Calculated properties

rev-vdW-DF2 gives NiAgCo [P3m1] (ε_[0001] = -0.75%, uniaxial) (remark: doubtful) a net spin moment of 0.00 μB per atom.

LDA gives HfNb5CN5 [P3m1] (at 4 GPa) a mean density of states in a window of roughly ±0.4 eV centred on EF of 0.405 states/eV per atom.

PBEsol+U predicts that Sn2Ir2Ho [I4/mmm] has a mean density of states in a window of roughly ±0.2 eV centred on EF of 1.032 states/eV per atom, a spin polarization near EF of -65.35 % and a largest local spin magnetic moment μ_spin of 3.777 μ_B.

r2SCAN predicts that delafossite AgTaN2 [R-3m] (+1% biaxial strain in the (11-20) plane) has an atomic volume of 13.7 Å^3/atom.

PBEsol gives Al4GaP2Sb3 [R3m] a calculated minimum direct energy gap of 0.248 eV.

PBEsol predicts that AlIn2Cu3O6 [C2/m] (under biaxial strain of +4.5% in the (010) plane, other dimensions fixed) (remark: doubtful: the gap is so narrow that the bands may be inverted) has a conduction-band effective mass of 0.46 m₀.

WC predicts that Te [Pm-3m] (-1% biaxial strain in the (001) plane) has a mean density of states in a window of roughly ±0.2 eV centred on EF of 0.538 states/eV per atom and a ⟨vF⟩ of 16.14 10⁵ m/s.

HSE06@PBE gives Ge3SiO8 [R-3] ((10-10) in-plane biaxial strain of -1%) a calculated minimum direct energy gap of 3.668 eV.

PBEsol predicts that FeBiO3 [R3m] has a conduction-band effective mass of 1.04 m₀.

PBE+D3(BJ) gives alpha-BeBr2 (ε_[001] = -1.2%, uniaxial) an a of 5.507 angstrom, a lattice constant b of 10.47 angstrom, a lattice parameter c of 5.433 angstrom, a density of 3.578 g/cm³, a mean nearest-neighbour distance of 2.186 angstrom and a smallest first-neighbour distance of beryllium of 2.186 angstrom. Measurements on BeBr2 (Ibam) find a = 5.569, b = 10.405, c = 5.543 Å (diffraction, on the paper's own axes). Measurements on unstrained BeBr2 (orthorhombic, Ibam) find a density of 3.465 g/cm³ (298 K).

PBE predicts that rutile PdF2 (remark: doubtful) has a mean nearest-neighbour distance of 2.103 angstrom.

MACE-MPA-0 (machine-learned potential) predicts that CdZnMg4O6 [Pm] ((001) in-plane biaxial strain of +1%) has an atomic volume of 10.6 Å^3/atom.

PBE+D3(BJ) gives NaPBr4 [Cmcm] (at the lattice parameters of NaBBr4) a conduction-band effective mass of 0.84 m₀.

PBE gives Al2Nb3TiC2 [P-3m1] ((0001) in-plane biaxial strain of +2%) a perpendicular strain ε⊥ along the (0001) normal of -1.475 %.

PBE gives VTaN2 [P-6] (at 3 GPa) an atomic volume of 10.4 Å^3/atom.

PBEsol+D3 predicts that K6NCl3 [Fm-3m] has a wavenumber of the lowest-lying optical phonon at the Brillouin zone centre (negative if imaginary) of -71.92 cm^-1.

PBE0@PBE predicts that Sn3CdO4 [P4mm] has a calculated bandgap energy of 1.59 eV.

rVV10 gives MgGeO2 [P4/nmm] an E_form of -1.80 eV/atom.

PBEsol predicts that CuCo7 [C2/m] (ε_[001] = +1%, uniaxial) has a largest Cu–ligand distance in the first coordination shell of 2.501 angstrom and a strain averaged over the two transverse directions of -0.357 %.

PET-OMat-S (machine-learned potential) predicts that Pd6PtFe [Cmcm] has a bulk elastic modulus of 131 GPa.

r2SCAN predicts that NiFeB2 [Pmc21] (remark: doubtful) has a mean density of states in a window of roughly ±0.2 eV centred on EF of 0.159 states/eV per atom.

vdW-DF-cx predicts that V2SSe3 [P3m1] has a mean density of states in a window of roughly ±0.2 eV centred on EF of 0.488 states/eV per atom, a spin polarization near EF of -25.45 % and a largest local spin magnetic moment μ_spin of 0.786 μ_B.

AM05 predicts that NbTaVC3 [Cm] (remark: doubtful: it includes the strain energy of another functional's geometry) has a relative energy vs. the C2/m ordering with 67% heteroatomic pairs of 0.091 meV/atom.

PBE predicts that CdPbTe2 [P-4m2] has an atomic volume of 42.1 Å^3/atom.

r2SCAN predicts that CeOS [F-43m] (remark: doubtful) has a conduction-band effective mass of 3.33 m₀.

PBE predicts that WRb2Cl6 [Fm-3m] has a νH of 0.290, a polycrystalline longitudinal elastic wave velocity vl of 2.239 km/s, an aggregate shear-wave velocity VS of 1.217 km/s and a θD from elastic constants of 130.9 K.

PBE predicts that SnGe [Imm2] has a mean density of states in a window of roughly ±0.2 eV centred on EF of 0.056 states/eV per atom.

PBE gives Pb2SSe [P-1] (P-1 order) (remark: doubtful: it includes the strain energy of another functional's geometry) an E_form of -0.52 eV/atom.

PBE+D3(BJ) gives Mo2Nb2SSe7 [P3m1] (ε_[1-100] = +1.6%, uniaxial) an atomic volume of 20.3 Å^3/atom.

HSE06 predicts that β-BiI ((001) in-plane biaxial strain of +1.5%) has a calculated bandgap energy of 0.95 eV. In the lab, BiI (C2/m) shows a band gap of 0.12 eV (at 316 K, by angle-resolved photoemission, on a single crystal).

SevenNet-0 (machine-learned potential) gives NbTaC2 [P-6] ((0001) in-plane biaxial strain of +3%) a strain energy Es of 28.44 meV/atom and a mean in-plane stress σ∥ (positive = tensile) of 12.08 GPa.

PBE gives Zn2MgO3 [Cmc21] ((001) in-plane biaxial strain of -1.5%) a largest Mg–ligand distance in the first coordination shell of 1.988 angstrom and a perpendicular strain ε⊥ along the (001) normal of 1.412 %.